DFT results

Hf<sub>3</sub>Zn<sub>2</sub>Al<sub>3</sub> intermetallic (Cmcm)
functional: r2SCAN
computed E<sub>g</sub>: 0.00 eV

LiAgTeCl<sub>6</sub> (P-31c)
functional: r²SCAN+rVV10
computed E<sub>g</sub>: 2.39 eV

WNi<sub>2</sub>Pt<sub>2</sub> intermetallic (C2/m)
functional: r2SCAN
computed E<sub>g</sub>: 0.00 eV

ZnPtTeO<sub>6</sub> (P-31c)
functional: HSE06
computed E<sub>g</sub>: 3.31 eV

KBiS2 (R-3m)
functional: GW (G0W0 from r²SCAN)
computed E<sub>g</sub>: 2.35 eV
measured: optical gap = 1.55 eV (at room temperature, by diffuse reflectance, on a powder)

CaMg<sub>5</sub>Bi<sub>4</sub> intermetallic (P-3m1)
functional: HSE06
computed E<sub>g</sub>: 0.52 eV

barium tungsten oxide BaW<sub>2</sub>O<sub>6</sub> (C2/m)
functional: r²SCAN+U
computed E<sub>g</sub>: 1.85 eV

C20H22N4O6 (P-1)
functional: r²SCAN+rVV10
computed E<sub>g</sub>: 2.52 eV

calcium zinc technetium nitride CaZn<sub>2</sub>TcN<sub>4</sub> (Pmn2<sub>1</sub>)
functional: HSE06
computed E<sub>g</sub>: 1.44 eV

rubidium barium thorium selenide Rb<sub>2</sub>BaThSe<sub>4</sub> (P2/m)
functional: HSE06
computed E<sub>g</sub>: 2.71 eV

TiMnCu4In2 (P4/mmm)
functional: r2SCAN
computed E<sub>g</sub>: 0.00 eV

Al<sub>2</sub>PuCmO<sub>6</sub> (Cm)
functional: HSE06
computed E<sub>g</sub>: 3.10 eV

In4As3P (P-43m)
functional: HSE06
computed E<sub>g</sub>: 0.66 eV

ScNiRhIr intermetallic (Pmmm)
functional: r2SCAN
computed E<sub>g</sub>: 0.00 eV

rubidium lithium fluoride Rb<sub>2</sub>Li<sub>3</sub>F<sub>5</sub> (Ibam)
functional: HSE06
computed E<sub>g</sub>: 7.58 eV

BaSrInSbO<sub>6</sub> (F-43m)
functional: HSE06
computed E<sub>g</sub>: 2.89 eV

C<sub>4</sub>H<sub>4</sub>B<sub>2</sub>N<sub>20</sub> (P-1)
functional: HSE06
computed E<sub>g</sub>: 2.91 eV

PuSnOSe<sub>2</sub> (P4/nmm)
functional: HSE06
computed E<sub>g</sub>: 0.00 eV

silver mercury neptunium oxide AgHg<sub>2</sub>NpO<sub>6</sub> (P-1)
functional: r²SCAN+rVV10
computed E<sub>g</sub>: 0.27 eV

holmium erbium silver selenide HoErAg<sub>2</sub>Se<sub>4</sub> (Cmm2)
functional: HSE06
remark: 4f levels left out
computed E<sub>g</sub>: 1.84 eV

Cu2HgSnTe4 (I-42m)
functional: HSE06
computed E<sub>g</sub>: 0.39 eV

iron titanium oxide FeTiO<sub>4</sub> (I-4m2)
functional: HSE06
computed E<sub>g</sub>: 0.00 eV

Na<sub>3</sub>V(CO<sub>3</sub>)(PO<sub>4</sub>) (P2<sub>1</sub>/m)
functional: HSE06
computed E<sub>g</sub>: 3.20 eV

In5Sn6 (C2/m)
functional: r2SCAN
computed E<sub>g</sub>: 0.00 eV